Calculated properties

Compound  Symmetry  Functional  Volume [Å3/atom]  observed
Sc3Ag  Imma  r²SCAN  22.2  -
tetragonal Li2AlBS4  I-4, no. 82  r²SCAN  17.4  -
rhombohedral Sc2Ni3Ru  R-3m, no. 166  r²SCAN  14.1  -
tetragonal Ca4AgAu3  I4/mmm, no. 139  r²SCAN  23.7  -
K2YUTe4  P2/m  r2SCAN+rVV10  36.0  -
KGdMnS3  Cmcm  r2SCAN+rVV10  24.9  -
rhombohedral ordered Hf0.75Ti0.25Al2  R3m, no. 160  r²SCAN  16.8  -
triclinic Al8Ta6O27F  P1, no. 1  r²SCAN  10.2  -
monoclinic BaPt2Sb2  C2/m, no. 12  r2SCAN+rVV10  25.1  -
monoclinic NaBe2(BO3)F2  C2, no. 5  r²SCAN  10.5  volume = 10.66 Å³/atom (diffraction)
orthorhombic La2Ga2Sn  Cmcm, no. 63  r²SCAN  27.1  -
cubic Fr2NaTbBr6  Fm-3m, no. 225  r2SCAN+rVV10  35.8  -
reppiaite (Mn5V2O8(OH)4)  -  r2SCAN+U  10.6  -
KNaTeO3  P-3  r²SCAN  17.9  -
Ba12Ga7O  R-3  r²SCAN  39.1  -
Pt12Cu3Al  P4/mmm  r²SCAN  14.5  -
Sr3CuTe2O9  P-3m1  r²SCAN  13.4  -
orthorhombic La3Pd2Zn9  Immm, no. 71  r²SCAN  19.1  -
orthorhombic ordered V2Ga0.5Al0.5  Cmmm, no. 65  r²SCAN  14.0  -
La2Ni4Ge3Sb  P4mm  r²SCAN  18.1  -
ScMgPt4Ga2  P4/mmm  r²SCAN  15.6  -
rhombohedral Mg2Pd4InSb  R-3m, no. 166  r²SCAN  16.8  -
orthorhombic CuInHfTe3  Cmcm, no. 63  r2SCAN+rVV10  26.9  -
triclinic Ba2Cu4Te4O11Cl4  P-1, no. 2  r²SCAN  17.8  -